{"formula": "RbCu2TaSe4", "sg": "Ama2, #40", "xc": "a fit to the RPA's screening (on r2SCAN's bands)", "screening parameter μ [Å⁻¹]": 1.22}
{"formula": "Sc2TiO5", "sg": "Cmc21, #36", "xc": "BSE on r2SCAN", "O K-edge linear dichroism [Mb]": 2.65, "redshift of the first oxygen K-edge peak from the conduction band onset by the Bethe-Salpeter equation [eV]": 2.1}
{"formula": "ordered MgTe0.5Se0.5", "sg": "R3m, #160", "xc": "AMSET without the carriers' screening of phonons (r2SCAN's bands fitted to HSE06's, with spin-orbit coupling)", "n-type carrier mobility at 600 K computed with AMSET [cm²/Vs]": 63, "AMSET-calculated power factor (PF) at 600 K, maximised over electron concentration [μW/(cm K²)]": 3.3, "Seebeck coefficient calculated with AMSET at 600 K and an electron concentration of 10¹⁹ cm⁻³ [μV K⁻¹]": -199, "maximum figure of merit zT under electron doping at 600 K using an assumed lattice thermal conductivity": 0.17, "AMSET electron mobility along the second-best axis at 600 K [cm²/Vs]": 63, "polar optical phonon scattering rate of electrons in the pure crystal at 600 K [per ps]": 118.2}
{"formula": "α-niobium(IV) oxide", "xc": "r2SCAN", "mean atomic volume [Å3/atom]": 11.8, "observed": "volume 11.68 Å³/atom (diffraction)"}
{"formula": "Ru5Rh4", "sg": "R-3m, #166", "xc": "r2SCAN+rVV10", "ΔEf [eV per atom]": 0.02}
{"formula": "CrGeO4", "sg": "Cmmm, #65", "xc": "r2SCAN", "ρ [g/cm3]": 5.54, "signed distance to the hull of all other phases (positive above) [meV per atom]": 34, "energy of cohesion [eV per atom]": 5.09}
{"formula": "(C4H4N2)(C2I2)", "sg": "P-1, #2", "xc": "r2SCAN+rVV10", "ΔEf [eV per atom]": 0.31}
{"formula": "AgAlSeS", "sg": "Cc, #9", "xc": "derived from AMSET without the carriers' screening of phonons (r2SCAN's bands fitted to HSE06's, with spin-orbit coupling), and from the phonons' Boltzmann equation (r2SCAN+rVV10)", "peak n-type ZT at 600 K with the lattice thermal conductivity scaled from 300 K": 0.5}
{"formula": "YAg3Se3", "sg": "P-31m, #162", "xc": "HSE06", "theoretical electronic band gap [eV]": 1.56}
{"formula": "alpha-gallia", "xc": "r2SCAN+rVV10", "magnetic moment per atom [μB/atom]": 0.00}
{"formula": "Ag2ZnSiSe3S", "sg": "Cm", "case": "temperature: 300", "xc": "Boltzmann equation in PBEsol", "average lattice thermal conductivity at 300 K from the Boltzmann transport equation (PBEsol) [W m⁻¹ K⁻¹]": 0.70, "lowest directional κL at 300 K from the PBEsol phonon Boltzmann transport equation [W m⁻¹ K⁻¹]": 0.55, "max/min anisotropy ratio of κ_lat at 300 K from Boltzmann transport calculations using the PBEsol functional": 1.48, "average phonon linewidth-to-frequency ratio at 300 K from the Boltzmann transport equation with PBEsol [%]": 7.37, "κC/(κP + κC) at T = 300 K (PBEsol phonon BTE) [%]": 22.12}
{"formula": "ordered In0.5Al0.5Se", "sg": "I4/mcm, #140", "xc": "r2SCAN", "phonon MFP at 50% of cumulative κL at 300 K from the Boltzmann transport equation with r2SCAN [nm]": 6.6, "Γ_4ph/Γ_total of heat-carrying phonons at 300 K (r2SCAN, BTE) [%]": 25.8}
{"formula": "Sr2Bi2Te5", "sg": "P-3m1, #164", "xc": "r2SCAN+rVV10", "r2SCAN phonon thermal conductivity in the a direction at 300 K from Boltzmann transport theory [W m⁻¹ K⁻¹]": 2.14, "κL along b at 300 K (r2SCAN, phonon BTE) [W m⁻¹ K⁻¹]": 2.14, "c-axis phonon thermal conductivity κph at T = 300 K (Boltzmann transport equation, r²SCAN meta-GGA) [W m⁻¹ K⁻¹]": 0.79, "phonon MFP at 50% of cumulative κL at 300 K from the Boltzmann transport equation with r2SCAN [nm]": 20.3, "isotropic average of the lattice thermal conductivity tensor at 300 K without isotopic disorder (phonon Boltzmann equation, r2SCAN meta-GGA) [W m⁻¹ K⁻¹]": 1.70, "Γ_4ph/Γ_total of heat-carrying phonons at 300 K (r2SCAN, BTE) [%]": 8.6}
{"formula": "GaS2", "sg": "P-1, #2", "xc": "r2SCAN+D4", "mean atomic volume [Å3/atom]": 22.4}
{"formula": "Fe8Co2Ge", "sg": "C2/m, #12", "xc": "r2SCAN", "bulk elastic modulus [GPa]": 169}
{"formula": "LiMgPtGe", "sg": "F-43m, #216", "xc": "PBEsol", "mean atomic volume [Å3/atom]": 14.8}